trigonal tin silicide (SnSi2) (P3m1) | DFT-PBEsol (remark: doubtful: the gap is so narrow that the bands may be crossed or inverted) | calculated Eg^dir 0.088 eV
cubic lithium tantalum osmium silicide (LiTaOsSi) (F-43m) | PBE0 | calculated Eg^dir 3.024 eV
tetragonal Ba2ScO3F (P4/nmm) | DSH | calculated Eg^dir 6.840 eV
monoclinic barium calcium lead sulfide (BaCa2Pb3S6) (C2/m) | DFT-PBEsol | calculated Eg^dir 1.537 eV
cubic barium cadmium hydride (Ba2CdH6) (Fm-3m), on the lattice of Ba2MgH6 | DFT-HSE06 | calculated Eg^dir 2.576 eV
rhombohedral KGeBi (R3m), on the lattice of KGeSb | r2SCAN50 | calculated Eg^dir 2.292 eV
trigonal ordered Ga0.375Al0.625P (P3m1) | DFT-PBEsol | calculated Eg^dir 1.648 eV
cassiterite (stannic oxide), -3% biaxial strain in the (110) plane, other dimensions held | DFT-PBEsol | calculated Eg^dir 1.592 eV [experimental value: SnO2 (P42/mnm): band gap 3.6 eV (n-type)]
tetragonal ordered In0.5Al0.5P (P-4m2) | MS0 | calculated Eg^dir 1.966 eV [experimental value: In0.5Al0.5P (zincblende random alloy, F-43m): smallest direct gap 2.6 eV (film, low-temperature optical absorption)]
SrCaZnTeO6 (Cm) | DFT-PBEsol | calculated Eg^dir 1.966 eV
rhombohedral Sn3TeSe5 (R3), -1.5% biaxial strain in the (0001) plane | DD-r2SCANH | calculated Eg^dir 1.268 eV
CsNa2BiBr6 (R3), +2.4% biaxial strain in the (0001) plane | r2SCANh | calculated Eg^dir 4.582 eV